Simulation summary

NaTl2GaF6 [P-3m1] by DFT-r2SCAN → lowest optical phonon at the zone centre (negative if imaginary) 40.88 cm⁻¹, mean electronic relative permittivity 2.491, long-wavelength refractive index (mean over directions) 1.578, birefringence (extraordinary less ordinary index) -0.112
alpha-vanadium pentoxide, under biaxial strain of -3% in the (100) plane by DFT-r2SCAN → lattice constant a 3.606 Å, lattice constant b 11.17 Å, lattice constant c 4.246 Å, density 3.531 g/cm³, mean distance to the nearest neighbour 1.688 Å, shortest distance from V to its first shell of neighbours 1.573 Å [experimental value: V2O5 (alpha, orthorhombic layered, Pmmn): a = 11.512, b = 4.371, c = 3.564 Å (Pmnm setting, X-ray diffraction, on the paper's own axes); unstrained V2O5 (Pmmn): density = 3.357 g/cm³]
MgVI4 [P2/m] by HSE06+D3(BJ) → net moment 0.50 μB per atom
KSe4S4 [I-4] by MS-B86bl → energy of formation -0.03 eV per atom